Computed values

DFT (PBEsol) predicts that Ga6AlAs6Sb in Cm, No. 8 (pressure: 2 GPa) has a volume of 23.1 Å³ per atom.

DFT (PBEsol) gives NiAsSe in Immm a density of states within about 0.2 eV of the Fermi level of 0.412 states/eV per atom.

DFT (PBE) predicts that wurtzite BeO in P63mc has a bulk modulus of 209 GPa. Experiment gives BeO (P63mc) a bulk modulus of 220.1 GPa (298 K, isothermal).

DFT (PBEsol) predicts that VSnS4 in Cmmm, No. 65 (pressure: 2 GPa) has a net moment of 0.17 μB per atom.

SevenNet-l3i5 (machine-learned potential) gives TiNb3Ru4 in Cmmm, No. 65 (uniaxial [100] strain of -1%) a volume of 15.7 Å³ per atom.

DFT (PBEsol) predicts that GaB3P4 in P-43m, No. 215 has a lowest optical phonon at the zone centre (negative if imaginary) of 176.0 cm⁻¹.

rSCAN gives portlandite (CaH2O2) (+1.5% (0001) biaxial strain) a hole mass (harmonic mean over directions) of 1.331 m_e.

rev-vdW-DF2 gives SbBN2 in P-62m a density of 5.452 g/cm³, a mean distance to the nearest neighbour of 1.678 Å, a lattice constant a of 5.437 Å, a lattice constant c of 5.730 Å and a mean distance from the Sb site to its 3 nearest neighbours of 2.167 Å.

DFT (PBE) gives KTiOSe in Pmm2, No. 25 a density of states within about 0.2 eV of the Fermi level of 0.457 states/eV per atom, a mean Fermi velocity of 1.696 10⁵ m/s, a spin polarisation near the Fermi level of 98.59 % and a largest spin moment on one atom of 0.820 μB.

DFT (PBEsol) predicts that TlScS2 in P63/mmc has a theoretical band gap of 0.76 eV. Measurements on it find a band gap of 1.51 eV (optical).

DFT (PBEsol) predicts that Gd2CuO4 in I4/mmm, No. 139 (uniaxial [110] strain of -0.5%) has a volume of 12.5 Å³ per atom. Experimentally, unstrained Gd2CuO4 (I4/mmm) has a volume of 12.75 Å³/atom (diffraction).

DFT (LDA) predicts that RuPtPdNi in Pmmm, No. 47 has a density of states within about 0.2 eV of the Fermi level of 1.452 states/eV per atom and a mean Fermi velocity of 3.116 10⁵ m/s.

DFT (r2SCAN) gives Ga4NP3 in P-4m2, No. 115 (+2.25% [100]/[001] shear strain) a theoretical smallest direct gap of 0.889 eV.

DFT (PBE) gives LaNiZn2 in Cmmm, No. 65 (uniaxial [010] strain of +1.2%) a density of states within about 0.2 eV of the Fermi level of 0.646 states/eV per atom.

DFT (LDA) gives Sn2SSe2Te in P3m1, No. 156 (+2% (0001) biaxial strain) a density of states within about 0.2 eV of the Fermi level of 0.254 states/eV per atom.

DFT (PBE) predicts that LuAuSn in F-43m, No. 216 has a density of 11.10 g/cm³, a mean distance to the nearest neighbour of 2.878 Å, a lattice constant a of 6.646 Å and a mean distance from the Lu site to its 4 nearest neighbours of 2.878 Å. When LuAuSn (F-43m) is measured, a = 6.565 Å (X-ray diffraction).

MACE-MPA-0 (machine-learned potential) gives PtNi3GeSi3 in Pm a bulk modulus of 157 GPa.

DFT (PBEsol) predicts that GeSiN2O in Cm, No. 8 (-0.5% (001) biaxial strain) has a longest distance from Ge to its first shell of neighbours of 1.835 Å and a strain normal to the (001) plane of 0.132 %.

rSCAN predicts that PtPdNi4 in R-3m, No. 166 (remark: doubtful: it includes the strain energy of another functional's geometry) has an energy of formation of 0.34 eV per atom.

PET-OMat-S (machine-learned potential) predicts that Co3Pd2Ge2Si3 in Cmmm, No. 65 (pressure: 8 GPa) has a volume of 12.5 Å³ per atom.

DFT (PBE) predicts that TaO2F in P42/mmc (-3% biaxial strain in the (001) plane) has a volume of 14.5 Å³ per atom.

DFT (LDA) predicts that LaScBr4Cl2 in Pm, No. 6 has a mean electron mass of 1.77 electron masses.

DFT (PBEsol) predicts that 4H-SiC in P63mc (at 7.5 GPa) (remark: doubtful: the pseudopotential, basis or grid may have caused an error; without LO-TO splitting) has a top optical phonon of 928 cm⁻¹. Experimentally, SiC (3C (zinc blende), F-43m) at ambient pressure has a highest zone-centre phonon of 797.5 cm⁻¹ (292 K, FTIR reflectance).

GFN1-xTB (tight binding) predicts that Si2CN4 in Aea2, No. 41 (-2.4% (001) biaxial strain) has a volume of 13.9 Å³ per atom.